First-principles data

PBEsol predicts that MAX-phase CGaNb<sub>2</sub> has a density of states within about 0.2 eV of the Fermi energy of 0.428 states/eV per atom.
LDA predicts that Ba2ZrTiO6 (P4/mmm) has a ΔH<sub>f</sub> of -3.6 eV atom⁻¹.
rev-vdW-DF2 predicts that AgCu<sub>2</sub>Sn (F-43m) has an atomic volume of 17 Å^3/atom.
PBEsol gives face-centered cubic Li an atomic volume of 20 Å^3/atom. In experiments on it, the volume is 21.35 Å³/atom (diffraction).
MACE-MPA-0 (machine-learned potential) gives AlCr<sub>4</sub>CuS<sub>8</sub> (F-43m) ((111) biaxial strain, ε = +1%) an atomic volume of 18 Å^3/atom.
PET-OMAD-S (machine-learned potential) gives Bi<sub>4</sub>P (I4/mmm) (remark: doubtful: it relaxed to a cell whose proportions differ from the given one's by over 8%) an atomic volume of 27 Å^3/atom.
r²SCAN+D4 predicts that AlAs<sub>3</sub>Ga<sub>3</sub>Sb (Amm2) has a hole effective mass (harmonic mean over directions) of 0.134 m_0.
PBE+U predicts that CrMnO<sub>4</sub> (Cmcm) has an atomic volume of 13 Å^3/atom. As measured, CrMnO4 (Cmcm) has a volume of 12.84 Å³/atom (298 K, diffraction).
vdW-DF2 predicts that GaN (P-6m2) (remark: doubtful: it relaxed to a cell whose proportions differ from the given one's by over 8%) has an atomic volume of 16 Å^3/atom. When GaN (P63mc) is measured, the volume is 11.52 Å³/atom (diffraction).
PBEsol predicts that CaCl<sub>2</sub> (Fm-3m) (ε<sub>biax</sub> = +3% in the (001) plane, all other strains zero) has a strain energy per atom of 14.16 meV atom⁻¹ and an average of the two in-plane principal stresses (tension taken as positive) of 2.927 GPa.
PBE gives CoFe<sub>2</sub>Ni (P2/m) ((100) biaxial strain, ε = -2.4%) a longest center-to-vertex distance in the Co coordination polyhedron of 2.483 Å and a lattice strain Δd/d<sub>0</sub> of the (100) planes of 1.463 %.
MS2 predicts that orthorhombic NiSi (Pnma) has a density of states within about 0.2 eV of the Fermi energy of 0.245 states/eV per atom.
MEAM (force field) predicts that Co<sub>4</sub>Fe<sub>2</sub>MnNi<sub>5</sub> (Pmm2) (ε<sub>biax</sub> = +1.6% in the (001) plane, all other strains zero) has a strain energy per atom of 7.276 meV atom⁻¹ and an average of the two in-plane principal stresses (tension taken as positive) of 6.241 GPa.
PBEsol predicts that an ultrathin sheet of BiBr<sub>4</sub>Li (-0.5% in-plane biaxial strain) has a mean nearest-neighbour distance of 2.772 Å, an out-of-plane distance between the outermost atoms of 3.369 Å, a shortest Bi nearest-neighbour distance of 2.818 Å and a longest center-to-vertex distance in the Bi coordination polyhedron of 2.884 Å.
MS2 predicts that a 2D sheet of Re₂Se₃S has a density of states within about 0.2 eV of the Fermi energy of 0.258 states/eV per atom.
r²SCAN+rVV10 gives C<sub>2</sub>PtRb<sub>2</sub> (P-3m1) a ΔH<sub>f</sub> of -0.2 eV atom⁻¹.
GLLB-SC gives geikielite (MgO<sub>3</sub>Ti) (remark: doubtful) an average electron effective mass of 4.17 m_0.
PET-OMat-S (machine-learned potential) gives MoO<sub>5</sub>W (C2/m) (ordered, space group C2/m, 86% unlike pairs) a bulk modulus B<sub>0</sub> of 171 GPa.
PBEsol gives CuGaI<sub>4</sub> (I-4) ((001) biaxial strain, ε = +1.5%) a hole effective mass (harmonic mean over directions) of 0.783 m_0, a strain energy per atom of 0.316 meV atom⁻¹ and an average of the two in-plane principal stresses (tension taken as positive) of 0.112 GPa.
revPBE predicts that Cu<sub>2</sub>OSe (R-3m) has a density of states within about 0.2 eV of the Fermi energy of 0.504 states/eV per atom and a Fermi velocity averaged over the Fermi surface of 4.714 10⁵ m/s.
MS2 predicts that GeO<sub>8</sub>Si<sub>2</sub>Zr (C2/m) has an atomic volume of 9 Å^3/atom.
PBE gives ordered NiGe<sub>0.5</sub>Si<sub>0.5</sub> (Pmc2<sub>1</sub>) an atomic volume of 13 Å^3/atom.
PBEsol predicts that TaNbCo4 (R-3m) (+4.5% biaxial strain in the (0001) plane) has a lattice strain Δd/d<sub>0</sub> of the (0001) planes of -2.996 %.
PBEsol predicts that marcasite-type FeP<sub>2</sub> (Pnnm) has a calculated energy gap of 0.4 eV. As measured, it has a band gap of 0.4 eV (C18).
r2SCAN predicts that Sb<sub>4</sub>Si<sub>2</sub>Sr<sub>3</sub> (C2/c) has a ΔH<sub>f</sub> of -0.8 eV atom⁻¹.
LDA predicts that KSScTe (R3m) (under uniaxial strain of +1.5% in the [11-20] direction, other dimensions fixed) has a calculated smallest direct gap of 1.194 eV.
vdW-DF-C09 gives MoSeTe (Pm) ((001) biaxial strain, ε = -0.8%) an atomic volume of 23 Å^3/atom.
LDA predicts that Au<sub>4</sub>Ge<sub>3</sub> (R-3m) has a density of states within about 0.2 eV of the Fermi energy of 0.328 states/eV per atom.
PET-OMAD-S (machine-learned potential) predicts that Al<sub>7</sub>Cu<sub>3</sub>Ir<sub>2</sub>Ru<sub>2</sub> (P4mm) ((100) biaxial strain, ε = +1.2%) has a strain energy per atom of 2.745 meV atom⁻¹ and an average of the two in-plane principal stresses (tension taken as positive) of 2.752 GPa.
GW (G₀W₀@PBE) gives Cl<sub>4</sub>Zr (P2/c) a calculated energy gap of 5.9 eV.
PET-MAD-S 1.6 (machine-learned potential) gives ordered W<sub>0.25</sub>Mo<sub>0.75</sub>Te<sub>2</sub> (P-6m2) (remark: doubtful: it includes the strain energy of another functional's geometry) a ΔH<sub>f</sub> of -0.2 eV atom⁻¹.
r2SCAN predicts that InO<sub>6</sub>PSr<sub>2</sub> (P4/mmm) has a calculated smallest direct gap of 2.491 eV.